CoNiC2O6 (R-3, no. 148), Cu(Ni) defect, 1 in 4
functional: DFT (PBE)
lattice parameter along the a axis: 4.666 Å
lattice parameter c: 14.99 Å
average distance from the dopant site to its 6 nearest neighbors: 2.159 Å
relative change in mean atomic volume: 0.476 %

BaSr3Hg2Bi4 (Cm, no. 8)
functional: PBE+D3
heat of formation: -0.7 eV/atom

naquite (iron monosilicide)
functional: SCAN
calculated lowest direct band-gap energy E_dir: 0.393 eV
measured: smallest direct gap = 0.07 eV (cubic FeSi (B20), single crystal, 7 K, spectroscopic ellipsometry)

InAl4P3As2 (Cm, no. 8), neutral V(P) defect (next to 3 Al and 1 In), 30-atom cell
functional: DFT (PBE)
remark: doubtful
total spin moment per cell: 0.334 μB
maximum atom-resolved spin moment: 0.023 μB

Ag2CuSn (P21/m, no. 11), (010) slab, 9.1 Å film
functional: DFT (PBEsol)
DOS near EF (about ±0.2 eV): 0.259 states/eV per atom

ReGe2 (C2/m), (100) surface, 12.0 Å film
functional: DFT (r2SCAN)
mean nearest-neighbor separation: 2.524 Å
vertical distance between the film's topmost and bottommost nuclei: 10.03 Å
shortest nearest-neighbor distance: 2.469 Å

Al3InAsSb3 (Pm, no. 6)
functional: DFT (PBEsol)
G_VRH: 28.03 GPa
VRH Young's modulus: 71.63 GPa
highest Γ-point phonon frequency of the simulation cell: 333.5 cm^-1
excess enthalpy over a mechanical mixture of Amm2 Al4AsSb3 and Amm2 In4AsSb3: 10.24 meV per atom
Poisson's ratio (Hill): 0.278
empirically estimated Vickers hardness: 4.232 GPa

tungsten (Im-3m, no. 229), (110) slab, 11.2 Å film
functional: vdW-DF-cx
remark: doubtful: it includes the strain energy of another functional's geometry
surface formation energy: 3.8 J/m²
measured: W (Im-3m): mean surface energy = 2.9 J/m² (crystal-vapor)